First-principles data

formula & symmetry & system & theory & remark & result & experimental value \\
\hline
Mg2Cd3Se3Te2 & R3m & -2.4% uniaxial strain along [0001] & SevenNet-0 (machine-learned potential) & - & volume 31.0 Å³ per atom & - \\
trigonal BaPtWO₆ & P312, trigonal & - & r²SCAN+rVV10 & - & volume 15.2 Å³ per atom & - \\
orthorhombic Y₂RuSi & Amm2, orthorhombic & - & DFT (PBEsol) & - & bulk modulus 91 GPa & - \\
hexagonal magnesium carbodiimide (MgCN₂) & P6₃/mmc, hexagonal & - & DFT (PBEsol) & - & volume 10.8 Å³ per atom & - \\
tetragonal NbPd₂Cu & P4/mmm, tetragonal & - & PET-OMat-S (machine-learned potential) & - & formation energy -0.05 eV per atom & - \\
monoclinic ScGaAl₂N₄ & P2/m, monoclinic & - & DFT (PBEsol) & - & static dielectric constant 34.5 & - \\
monoclinic KLa₂NbO₆ & C2/m, monoclinic & +3% isotropic strain within the (010) plane & PET-OMat-S (machine-learned potential) & - & volume 16.9 Å³ per atom & - \\
cubic Ni₂AuPb & Fm3̄m, cubic & - & DFT (r2SCAN) & - & elastic constant C44 53.07 GPa; Poisson's ratio (Hill average) 0.407 & - \\
CuSiS3 & C2/m & - & hybrid DFT (HSE06) & doubtful: it includes the strain energy of another functional's geometry & formation energy -0.50 eV per atom & - \\
tetragonal BeZn₃O₄ & P4̄m2, tetragonal & - & DFT (r2SCAN) & - & electron effective mass 0.27 electron masses & - \\
orthorhombic Mg₃Y₆Cu₂Ni & Cmmm, orthorhombic & +0.5% isotropic strain within the (010) plane & PET-OMat-S (machine-learned potential) & - & lowest optical phonon at the zone centre (negative if imaginary) 64.78 cm⁻¹ & - \\
tetragonal Ti₂N₂O & I4/mmm, tetragonal & - & WC & doubtful & hole mass (harmonic mean over directions) 0.501 m_e & - \\
cubic ZrAuGa & F4̄3m, cubic & - & WC & - & electron effective mass 0.37 electron masses & - \\
tetragonal lanthanum oxide bromide (LaOBr) & P4/nmm, tetragonal & - & hybrid DFT (HSE06) & - & calculated band gap 5.34 eV & band gap = 5.35 eV (powder, diffuse reflectance) \\
monoclinic CuZnGaSe₃ & Cm, monoclinic & - & DFT (r2SCAN) & - & lowest optical phonon at the zone centre (negative if imaginary) 59.62 cm⁻¹; mean lattice thermal conductivity at 300 K 8.180 W/(m K); mean lattice thermal conductivity at 300 K with a single isotope of each element 8.291 W/(m K) & - \\
NbS & Cmcm & - & hybrid DFT (HSE06) & - & volume 15.2 Å³ per atom & NbS (P-6m2): volume = 15.55 Å³/atom (diffraction) \\